DFT results

## Sc3CoC4 [#71], under uniaxial strain of -3% in the [100] direction
DFT (PBEsol) results
volume: 11 Å^3/atom
experiment: unstrained Sc3CoC4 (Immm): volume 11.11 Å³/atom (293 K, diffraction)

## chromium phosphorus tetrasulfide [#12], biaxially strained by -1.5% in the (001) plane
DFT-LDA results
total magnetic moment per atom: 0.5 μB/atom

## cubic zirconium oxide sulfide
SevenNet-l3i5 (machine-learned potential) results
ΔH_f: -2.5 eV per atom

## Hf2ZrTiO8 [C222], +1.6% uniaxial strain along [001]
r2SCAN meta-GGA results
lattice parameter a: 5.519 angstrom
b-axis lattice constant: 10.29 angstrom
unit-cell edge length c: 5.665 angstrom
theoretical density: 6.444 g/cm3
average distance from each atom to its closest neighbor: 2.010 angstrom
distance from titanium to the closest atom in its first coordination shell: 1.963 angstrom

## ScPb2TaO6 [#38]
DFT (PBEsol) results
compression modulus: 121 GPa

## Y2ScAlO6 [#187]
MACE-MPA-0 (machine-learned potential) results
ΔH_f: -3.5 eV per atom

## Co3PdGeSi3 [#6]
r2SCAN meta-GGA results
electronic density of states near the Fermi level (within about 0.2 eV): 0.286 states/eV per atom

## ordered GaP0.5As0.5 [#6], biaxially strained by -1.2% in the (010) plane
GFN1-xTB (tight binding) results
ΔE vs. the undeformed cell: 2.623 meV/atom
mean biaxial stress (tension positive): -1.520 GPa

## Co2SnBi [P21], at 4 GPa
DFT (PBE) results
lattice parameter a: 5.126 angstrom
b-axis lattice constant: 5.098 angstrom
unit-cell edge length c: 5.282 angstrom
theoretical density: 10.90 g/cm3
average distance from each atom to its closest neighbor: 2.578 angstrom
mean Sn-site bond distance (CN = 13): 2.987 angstrom

## Cd2Zn3Se4Te [#44], biaxially strained by -1.5% in the (001) plane
revPBE results
conduction-band effective mass: 0.07 mₑ

## AuInS2 [P3m1]
DFT (PBEsol) results
remark: doubtful
average v_F: 3.907 10⁵ m/s

## Cu6AlGa [Pmm2]
PBEsol+D3 results
remark: doubtful: it includes the strain energy of another functional's geometry
ΔH_f: -0.2 eV per atom

## rock-salt lanthanum monoarsenide, under uniaxial strain of +0.5% in the [111] direction
DFT (PBEsol) results
lattice parameter a: 6.114 angstrom
theoretical density: 6.215 g/cm3
average distance from each atom to its closest neighbor: 3.057 angstrom
distance from lanthanum to the closest atom in its first coordination shell: 3.057 angstrom
maximum first-shell La–neighbour separation r_max: 3.057 angstrom
⟨ε_⊥⟩: -0.161 %
experiment: unstrained LaAs (NaCl type, Fm-3m): a = 6.137 Å

## Ti4AlGeC2 [#187]
PET-OMat-S (machine-learned potential) results
wavenumber of the lowest-lying optical phonon at the Brillouin zone centre (negative if imaginary): 99.11 1/cm

## ZrW2 [#227], biaxially strained by -2.4% in the (001) plane
DFT (PBE) results
volume: 18 Å^3/atom
experiment: unstrained ZrW2 (Fd-3m): volume 18.40 Å³/atom (diffraction)

## Sc2Te2ClI [#156]
GLLB-SC results
conduction-band effective mass: 0.73 mₑ